1. ZnInAlS4 (I-4), temperature: 300, mass of: Zn, mass: 107.9: Boltzmann equation in r2SCAN+rVV10, with Zn's mass set to 107.9 share of the lattice thermal conductivity that is tunnelling between modes at 300 K by the Boltzmann equation in r2SCAN, with one element's mass changed 0.66 %, share of the heat-carrying phonons' scattering that is by four-phonon collisions at 300 K by the Boltzmann equation in r2SCAN, with one element's mass changed 9.4 %, free path beyond which half of the heat is carried at 300 K by the Boltzmann equation in r2SCAN, with one element's mass changed 155.8 nm, lattice thermal conductivity along a at 300 K by the Boltzmann equation in r2SCAN, with one element's mass changed 9.33 W/(m K), lattice thermal conductivity along b at 300 K by the Boltzmann equation in r2SCAN, with one element's mass changed 9.33 W/(m K), lattice thermal conductivity along c at 300 K by the Boltzmann equation in r2SCAN, with one element's mass changed 10.70 W/(m K)
2. ordered CuTe0.5S0.5 (P-4m2): HSE06 computed band gap 0.00 eV
3. Hg3SeS2 (Cc): HSE06 computed least direct gap 0.15 eV, computed band gap with spin-orbit coupling 0.11 eV, density 7.61 g/cm³, energy above competing phases 3 meV/atom
4. Sc3PtCu2 (P-3m1): the Boltzmann equation for a metal (on r2SCAN's electron-phonon coupling, with PBEsol's spin-orbit correction) mean free path of electrons at 300 K in r2SCAN, with any correction for spin-orbit coupling 3.4 nm, phonon-limited resistivity at 300 K 44.03 μΩ cm, resistivity at 300 K of a square wire 8 nm wide in r2SCAN, with any correction for spin-orbit coupling 60.0 μΩ cm, Drude lifetime of the electrons at 300 K in r2SCAN, with any correction for spin-orbit coupling 7.6 fs, ratio of the highest to the lowest resistivity by direction in r2SCAN, with any correction for spin-orbit coupling 1.02, phonon-limited resistivity at 300 K along the best direction in r2SCAN, with any correction for spin-orbit coupling 43.73 μΩ cm
5. Na2CuFeO4 (P2/m): r2SCAN+U density 4.60 g/cm³, energy above competing phases 27 meV/atom
6. (201)-oriented SrLa3Te4 surface (Cmmm): GGA-PBEsol surface energy 0.44 J/m²
7. Mg4Fe3GaO4(BO3)4 (Pm): r2SCAN+U magnetic moment 0.00 μB per atom
8. (331)-oriented VCo surface (Fd-3m): r²SCAN surface energy 2.52 J/m²
9. SrSn3S4 (Pm): BSE on r2SCAN linear dichroism of the S K edge 0.34 Mb, depth of the S K edge's first peak under the conduction band by the Bethe-Salpeter equation -0.5 eV
10. BaMg5As4 (P-3m1): HSE06 computed band gap 1.36 eV
11. CdSiP2 chalcopyrite: HSE06+D3 computed band gap 1.92 eV; vs measured: band gap = 2.2 eV
12. low-temperature tetragonal La2CoO4, temperature: 300, grain: 50: r²SCAN (remark: without scattering by spins) lattice thermal conductivity in its best direction at 300 K by the Boltzmann equation in r2SCAN 2.46 W/(m K), mean lattice thermal conductivity with one isotope of each element at 300 K by the Boltzmann equation in r2SCAN 2.44 W/(m K), lattice thermal conductivity along a at 300 K by the Boltzmann equation in r2SCAN 2.46 W/(m K), lattice thermal conductivity along b at 300 K by the Boltzmann equation in r2SCAN 2.46 W/(m K), lattice thermal conductivity along c at 300 K by the Boltzmann equation in r2SCAN 2.37 W/(m K)
13. Ta2Te9 (P-1): perturbation theory (r2SCAN) electronic permittivity, as AMSET was given it 14.0
14. TaWSe4 (P-6m2): rev-vdW-DF2 magnetic moment 0.00 μB per atom
15. BaAlSi5O2N7 (P1): Meep, on r2SCAN with the gap of HSE06 wire-grid extinction ratio at 193 nm 10.8 dB, wire-grid transmittance at 193 nm 49 %
16. Tl4MgCl6 (Im-3m): HSE06 computed band gap 3.71 eV